Within DFT-PBE, ordered W0.2Mo0.8 [No. 69] (+2% biaxial strain parallel to (001), zero out-of-plane strain) is found to have a near-Fermi-level density of states (DOS, window half-width ≈ 0.2 eV) of 0.617 states/eV per atom, a strain energy of 22.36 meV atom⁻¹ and an avg. in-plane stress (+ = tension) of 11.13 GPa.

ordered MgS0.25Se0.25Te0.5 [No. 160] was studied in MACE-MPA-0 (machine-learned potential), where its bulk modulus B_0 equals 46 GPa.

Within PET-MAD-S 1.6 (machine-learned potential), ordered CsCd0.5Hg0.5Cl3 [No. 225] is found to have a ΔE_f of -1.6 eV per atom.

Within DFT-PBEsol, LaTaO4 [No. 13] (under uniaxial strain of +1% in the [001] direction) is found to have a m_h* (harmonic average over directions) of 1.851 mₑ, a strain energy of 0.784 meV atom⁻¹ and a uniaxial stress (+ tensile, − compressive) of 1.837 GPa.

Ti2NbN3 [No. 164] was studied in PET-OMat-S (machine-learned potential), where its G_H equals 130.9 GPa, its VRH-averaged elastic modulus E equals 338.2 GPa, its C11 equals 433.3 GPa, its C12 equals 161.4 GPa, its C13 equals 211.4 GPa and its C33 equals 399.6 GPa.

WC-type TaN (+3% (0001) biaxial strain) was studied in DFT-PBE, where its cell volume per atom equals 11 Å³ per atom. Experimentally, unstrained TaN (P-6m2) has a volume of 10.78 Å³/atom (diffraction).

Within DFT-PBE, Cr2HF [No. 115] (at p = 1.5 GPa) (remark: not the ground state) is found to have a cell length a of 2.819 angstrom, a c of 5.244 angstrom, a ρ_calc of 4.941 g/cm^3, an average distance from each atom to its closest neighbor of 1.828 angstrom, a shortest center-to-vertex distance in the Cr coordination polyhedron of 1.714 angstrom and a longest Cr–neighbour distance in the first coordination sphere of 1.714 angstrom.

Within DFT (r2SCAN), RbCo2F5 [Imma] is found to have a maximum local spin moment of 2.750 μ_B.

Within DFT-PBE, B2 CoAl [Pm-3m] (at 6 GPa) is found to have a near-Fermi-level density of states (DOS, window half-width ≈ 0.2 eV) of 0.401 states/eV per atom and a ⟨v_F⟩ of 2.901 10⁵ m/s.

Within hybrid DFT (HSE06), a free-standing 2D crystal of GeS2 (under an in-plane biaxial strain of +1.6%) is found to have an E_vac − E_VBM of 6.6 eV.

Within WC, LiNbO2 [P63/mmc] (-0.5% biaxial strain in the (0001) plane) is found to have a strain energy of 0.779 meV atom⁻¹ and an avg. in-plane stress (+ = tension) of -2.653 GPa.

Within DFT-PBEsol, Ti2Nb2VN5 [No. 107] (+1% (100) biaxial strain) (remark: doubtful) is found to have a strain energy of 2.752 meV atom⁻¹.

fcc Ti was studied in GFN1-xTB (tight binding), where its G_H equals 63.17 GPa, its VRH-averaged elastic modulus E equals 166.9 GPa, its C11 equals 226.3 GPa, its C12 equals 119.5 GPa and its C44 equals 70.65 GPa. Measurements on Ti (P63/mmc) find a shear modulus of 43.8 GPa (293 K, isotropic aggregate) and a Young's modulus of 105 GPa (293 K).

TiMoN2 [No. 174] (+1.5% (0001) biaxial strain) was studied in DFT-PBEsol, where its cell length a equals 5.135 angstrom, its c equals 5.497 angstrom, its ρ_calc equals 6.818 g/cm^3, its average distance from each atom to its closest neighbor equals 2.023 angstrom, its shortest center-to-vertex distance in the N coordination polyhedron equals 1.983 angstrom and its longest N–neighbour distance in the first coordination sphere equals 2.109 angstrom.

ordered LiTa0.5Nb0.5O3 [No. 225] (at p = 2.5 GPa) was studied in DFT-PBE, where its calculated direct band gap equals 2.131 eV.

Within DFT (r2SCAN), Cu4In3Sn [Pmm2] (-2.4% uniaxial strain along [001]) is found to have a cell volume per atom of 18 Å³ per atom.